DFT results

| crystal | symmetry | method | result | lab value |
|---|---|---|---|---|
| NbMoCo6 | P-6m2 | PW91 | density of states within about 0.2 eV of the Fermi level 0.972 states/eV per atom | - |
| Heusler LiRhGa2 | - | DFT-PBEsol | density 7.724 g/cm³; mean distance to the nearest neighbour 2.592 Å; lattice constant a 5.985 Å; mean distance from the Rh site to its 8 nearest neighbours 2.592 Å | a = 6 Å (single crystal, 295 K, single-crystal X-ray diffraction) |